Computed values

## ordered Mg0.75Zn0.25S0.5Se0.5 (space group R3m)
GW (G0W0@HSE06) results
theoretical E_g^dir: 4.120 eV

## ordered Mg0.5Cd0.25Zn0.25Te (space group I-42m)
LC-ωPBE results
theoretical E_g^dir: 6.958 eV

## GeO4Zr (space group I41/amd), biaxially strained by +1% in the (001) plane
DFT (PBEsol) results
theoretical E_g^dir: 4.261 eV

## ordered Cd0.25Hg0.75Te (space group I-42m)
r2SCAN0 results
theoretical E_g^dir: 1.007 eV

## Br6InSeTl (space group I-4)
GW (G0W0@HSE06) results
theoretical E_g^dir: 3.325 eV

## ordered CdS0.6Se0.4 (space group R3m)
HSE06 hybrid DFT results
theoretical E_g^dir: 1.611 eV

## Cd3S2Se4Zn3 (space group P3m1), -0.8% [1-100] uniaxial strain
r2SCAN+D3(BJ)-ATM results
theoretical E_g^dir: 1.273 eV

## Ba2GeO4 (space group I4/mmm), on the lattice of Ba2SnO4
HSE06 hybrid DFT results
theoretical E_g^dir: 3.917 eV

## alpha-O5V2 (space group Pmmn), biaxially strained by -0.5% in the (001) plane
PBE0 results
theoretical E_g^dir: 4.550 eV
measured: unstrained O5V2 (Pmmn): smallest direct gap 2.3 eV (powder, diffuse reflectance)

## ScInAu2O6 (space group P2/m)
HISS+SOC results
theoretical E_g^dir: 3.123 eV

## alpha-GaN
GW (G0W0@PBEsol) results
theoretical E_g^dir: 3.125 eV
measured: band gap 3.39 eV (wurtzite, 298 K)

## AlLiO4Si (space group I-4)
DFT (PBEsol) results
theoretical E_g^dir: 5.589 eV

## gamma-GaSe (space group R3m), +1.6% [1-100] uniaxial strain
mBEEF results
theoretical E_g^dir: 1.455 eV
measured: unstrained GaSe (R3m): band gap 2.1 eV (Photoluminescence)

## O2Sr (space group Immm), +2% strain along [100], no Poisson relaxation
r2SCAN meta-GGA results
theoretical E_g^dir: 2.749 eV

## O6SeTe (space group R-3), +2.4% [0001] uniaxial strain
HSE06 hybrid DFT results
theoretical E_g^dir: 2.428 eV

## Ba4N2HI (space group R-3m), +2.25% uniaxial strain along [0001], other dimensions held
DFT-LDA results
theoretical E_g^dir: 1.204 eV